Simulation summary

barium dititanate (space group C2, No. 5)
functional: GGA-PBEsol
mean surface energy of the equilibrium shape: 0.83 J/m²
elongation of the equilibrium shape: 1.12
sphericity of the equilibrium shape: 0.87
formation energy of a 5 nm particle: -3.102 eV per atom

LaUO4 (space group I4_1/amd, No. 141)
functional: r²SCAN
energy of formation: -3.68 eV/atom

ziesite (copper pyrovanadate)
functional: r2SCAN+U+rVV10
volume: 13.2 Å³/atom
lab value: volume = 13.30 Å³/atom (diffraction)

Ba2Sr2Ti2Nb4O13 (space group Fmm2, No. 42)
functional: r²SCAN
shear modulus: 78 GPa
Young's modulus: 198 GPa

KSrMg2SnSi (space group P4/nmm, No. 129)
functional: r2SCAN+rVV10
volume: 28.7 Å³/atom

Rh2HfIn (space group I4/mmm, No. 139), He interstitial
functional: r²SCAN
change of the cell's net moment with one He atom added: 0.00 μB

NaCdAs7O18(01-15) surface (space group R3m, No. 160)
functional: r2SCAN+rVV10
remark: may be polar
surface energy: 1.01 J/m2

wurtzite BeO (space group P63mc)
functional: r2SCAN+U
bulk modulus: 225 GPa
lab value: bulk modulus = 224.4 GPa

iron monoaluminide (space group Imma, No. 74)
functional: r²SCAN
bulk modulus: 138 GPa
lab value: FeAl (Pm-3m): bulk modulus = 138 GPa (298 K, isothermal)

Sc6Ge3N8 (space group P-3m1, No. 164), NM calculation
functional: r²SCAN
energy of formation: -1.39 eV/atom

Co4Rh5Zn (space group P4/mmm)
functional: r²SCAN
net moment: 1.28 μB/atom

Lu14ZrTe18 (space group P1, No. 1)
functional: r2SCAN+rVV10
bulk modulus: 57 GPa

YCuOBr2 (space group P4/nmm)
functional: r²SCAN
shear modulus: 16 GPa
Young's modulus: 38 GPa

MgGe(SO4)3 (space group R3c, No. 161)
functional: HSE06
calculated band gap: 4.85 eV

CsZr3N4 (space group P63/mmc)
functional: r2SCAN+rVV10
bulk modulus: 156 GPa

La3Pd4Se (space group P4/mmm, No. 123)
functional: r²SCAN
shear modulus: 35 GPa
Young's modulus: 92 GPa

Li2ZnMo2O8 (space group P1, No. 1)
functional: r2SCAN+U
shear modulus: 13 GPa
Young's modulus: 33 GPa

Ba7Cu4HgIr4O24 (space group P2, No. 3)
functional: r2SCAN+U
volume: 13.3 Å³/atom

Li3Ag5Cd8In8S24 (space group P2)
functional: r²SCAN
density: 4.45 g/cm³
energy above competing phases: 20 meV/atom
cohesive energy: 3.23 eV/atom

Cs2Na (space group P63/mmc)
functional: r2SCAN+rVV10
largest atomic moment: 0.12 μB
magnetisation: 0.00 T
size of the spin polarisation at Fermi level: 40 %

FeCoGa6 (space group Cmmm, No. 65)
functional: GGA-PBEsol
net moment: 0.07 μB/atom

Hf6Hg4C5 (space group P-3m1, No. 164)
functional: GGA-PBEsol
net moment: 0.00 μB/atom

Tl3Sc5O12 (space group Pm, No. 6)
functional: r²SCAN
volume: 12.1 Å³/atom

dichromium nitride (space group Pbcn, No. 60)
functional: r²SCAN
bulk modulus: 157 GPa
lab value: Cr2N (P-31m): bulk modulus = 275 GPa